Computed values

SevenNet-0 (machine-learned potential) run on ordered W0.5Mo0.5Co3 (#123) finished: volume = 11.6 Å³/atom
PBEsol run on SnSi5 (P3m1), at 3 GPa finished: volume = 21.4 Å³/atom
PBEsol run on Cu2TlS2 (#139) finished: volume = 18.2 Å³/atom; vs measured: volume = 19.09 Å³/atom (diffraction)
MEAM (force field) run on Fe3CoNi2 (#47), at 7.5 GPa finished: volume = 11.1 Å³/atom
revPBE run on ordered Ga1.5Al0.5O3 (#146) finished: volume = 10.0 Å³/atom
non-SCC DFTB (tight binding) run on 4H-SiC, +0.8% uniaxial strain along [1-100] finished: volume = 10.6 Å³/atom; vs measured: unstrained SiC (R3m): volume = 10.36 Å³/atom (diffraction)
MEAM (force field) run on B2 NiAl, at 2 GPa finished: volume = 11.8 Å³/atom; vs measured: NiAl (Pm-3m) at ambient pressure: volume = 11.96 Å³/atom (diffraction)
PBE+D3 run on Li3Pb (#225) finished: volume = 17.7 Å³/atom; vs measured: volume = 18.69 Å³/atom (diffraction)
PBE+D3(BJ) run on Al6Se5S (#8) finished: volume = 24.1 Å³/atom
PBEsol run on Ti4CN3 (#221), at 10 GPa finished: volume = 9.1 Å³/atom
MACE-MPA-0+D3(BJ) (machine-learned potential) run on CdZnSn2O6 (#146) finished: volume = 12.4 Å³/atom
PBEsol run on Pt3PdGe2Si2 (#6), +3% biaxial strain in the (001) plane finished: volume = 15.9 Å³/atom